Calculated properties

HSE06 hybrid DFT gives Co (Fm-3m) (-3% uniaxial strain along [001]) a magnetization M of 1.83 μB/atom. Experiment gives unstrained Co (fcc, Fm-3m) a saturation moment per atom of 1.7 μB (approximate value).

DFT (PBEsol) predicts that InAlNSb (P3m1) has an E_f of -0.01 eV/atom.

PET-MAD-S 1.6+D3(BJ) (machine-learned potential) predicts that AgAuSiSSe2 (P21, #4) (remark: doubtful: it relaxed to a cell whose proportions differ from the given one's by over 8%) has a K_0 of 22 GPa.

r2SCAN meta-GGA gives CuGa4AlTe8 (P-42m, #111) (-1.5% uniaxial strain along [001]) a volume of 30.3 A^3/atom.

AK13 gives MgPb3S4 (C2/m, #12) (+2% biaxial strain in the (001) plane) a directionally averaged hole effective mass (harmonic mean) of 0.363 m_e.

r2SCAN meta-GGA predicts that Ag3AsO3 (R3c, #161) (-0.75% biaxial strain in the (0001) plane) has a theoretical lowest direct bandgap of 2.349 eV.

r2SCAN-L predicts that UPt2Ge2 (I4/mmm) (remark: doubtful: it includes the strain energy of another functional's geometry) has an E_f of -0.55 eV/atom.

r2SCAN+D3(BJ) predicts that ordered Hf0.5Zr0.5S3 (Pm, #6) has a theoretical E_g of 1.42 eV.

r2SCAN meta-GGA gives TlKIn2O2 (Cm, #8) an a of 12.63 Å, a cell parameter along the b axis of 3.446 Å, a c of 6.464 Å, a density ρ of 6.184 g/cm^3, an average nearest-neighbour interatomic distance of 2.414 Å and a lattice parameter β (conventional cell) of 105.3 °.

r2SCAN meta-GGA predicts that AgCu2Al4 (R-3m, #166) (at 6 GPa) has a ΔV/V_0 of -4.757 %.

BEEF-vdW gives Ag2Bi2ZrO4Se2 (I4/mmm, #139) (remark: doubtful) an imaginary refractive index (589 nm) of 0.706.

rVV10 predicts that TiWAl10 (P312, #149) (remark: doubtful) has a magnetization M of 0.02 μB/atom.

r2SCAN meta-GGA gives V4Mo3Ni (P4/mmm, #123) a magnetization M of 0.20 μB/atom.

r2SCAN meta-GGA predicts that Zr4NiPt3Ge4 (Pm, #6) (-3% uniaxial strain along [010]) has an average DOS within approximately ±0.4 eV of the Fermi level of 0.266 states/eV per atom, an elastic strain energy of 9.383 meV per atom and a uniaxial stress σ (positive in tension) of -5.790 GPa.

SCAN gives Sc5CoGa4 (P4/mmm) (-3% biaxial strain in the (001) plane) a theoretical E_g of 0.00 eV.

r2SCAN meta-GGA gives Ru2CuAl6 (C2/m) an a of 8.950 Å, a cell parameter along the b axis of 3.135 Å, a c of 9.435 Å, a density ρ of 5.725 g/cm^3, an average nearest-neighbour interatomic distance of 2.574 Å and a lattice parameter β (conventional cell) of 110.4 °.

r2SCAN meta-GGA predicts that MgTa2O6 (P42/mnm) (-1.5% biaxial strain in the (001) plane) has a volume of 11.2 A^3/atom. When unstrained MgTa2O6 (P42/mnm) is measured, the volume is 11.38 Å³/atom (diffraction).

DFT (PBEsol) predicts that MnPtNiGa (F-43m, #216) (at 4 GPa) has an a of 5.911 Å, a density ρ of 12.17 g/cm^3 and an average nearest-neighbour interatomic distance of 2.560 Å.

DFT-LDA predicts that RbPbBr3 (R-3c) (remark: doubtful: it includes the strain energy of another functional's geometry) has an E_f of -1.50 eV/atom.

HSE06 hybrid DFT gives BaS (Pm-3m) (at 3 GPa) a theoretical E_g of 2.38 eV. Experimentally, BaS (Fm-3m) at ambient pressure has a band gap of 3.78 eV.

MVS gives SrAgAsS4 (I-4, #82) an average electron effective mass of 3.98 m_e.

SCAN+rVV10 gives CdAl4Sb4Te (R3m) (remark: doubtful) an average electron effective mass of 0.34 m_e.

r2SCAN meta-GGA gives ordered Hf0.5Ti0.5O2 (Cmmm, #65) a Debye temperature Θ_D from the average sound velocity of 598.2 K.

PET-OMat-S (machine-learned potential) predicts that Zr2S2SeTe (P21/m, #11) (remark: doubtful: it relaxed to a cell whose proportions differ from the given one's by over 8%) has a lowest q = 0 optical phonon frequency ν_opt (minus sign if imaginary) of 34.22 cm⁻¹.